Mg2CdO3 [C2/c, no. 15] was studied in HSEsol, where its calculated VBM–CBM gap equals 3.0 eV.
magnesium oxide [F-43m, no. 216] was studied in DD-r2SCANH, where its calculated VBM–CBM gap equals 7.3 eV. When MgO (rock-salt, Fm-3m) is measured, the band gap is 7.8 eV (approximate).
Within PBEsol, barium trisulfide [P-421m, no. 113] is found to have a volume of 24 Å³ per atom. In experiments on BaS3 (P21212), the volume is 24.16 Å³/atom (diffraction).
1T-PtSe2 [P-3m1] was studied in HLE17, where its calculated VBM–CBM gap equals 0.0 eV. Experiment gives PtSe2 (1T, P-3m1) a band gap of 0.62 eV (film, bilayer, scanning tunneling spectroscopy).
sodium thiophosphate [Pmn21, no. 31] was studied in r²SCAN, where its volume equals 26 Å³ per atom. When Na3PS4 (P-421c) is measured, the volume is 21.44 Å³/atom (300 K, diffraction).
Within BEEF-vdW, YPt3B [P4mm, no. 99] is found to have a heat of formation of -0.9 eV per atom.
niobium nitride [Pm-3m, no. 221] (on the lattice of NbO) was studied in rMS-RPBEl, where its electronic DOS in a window of about ±0.2 eV centered on the Fermi energy equals 0.801 states/eV per atom.
ordered RbInSi0.5Ge1.5O6 [P1, no. 1] was studied in PBEsol (remark: doubtful), where its harmonic mean of the directional hole effective masses equals 6.747 m0.
MoW2Ru9 [P-3m1, no. 164] was studied in PET-MAD-S 1.6 (machine-learned potential), where its elastic constant C44 equals 102.8 GPa, its Poisson's ratio (Hill) equals 0.300, its longitudinal acoustic velocity (polycrystalline average) equals 5.553 km s⁻¹, its polycrystalline transverse sound velocity equals 2.969 km s⁻¹ and its Debye temperature (elastic) equals 408.9 K.
MgZnGeS4 [I-4, no. 82] (-1.2% uniaxial strain along [110]) was studied in r²SCAN, where its lowest zone-centre optic mode frequency (negative when imaginary) equals 107.3 1/cm, its ε∞ (isotropic average) equals 5.048 and its mean long-wavelength refractive index equals 2.247.
Ga2B2AsPSb2 [C2, no. 5] was studied in revTPSS (remark: doubtful: the gap is so narrow that the bands may be inverted), where its harmonic mean of the directional hole effective masses equals 0.188 m0.
FrRbK2OBr2 [I4mm, no. 107] (on the lattice of FrRbK2OI2) was studied in HSE06, where its calculated smallest direct gap equals 2.141 eV.